DFT results

formula  space group  theory  atomic volume [Å³ per atom]  measured
C7H14O2Cl2  P1  r2SCAN+rVV10  9.3  volume 9.83 Å³/atom (173 K, diffraction)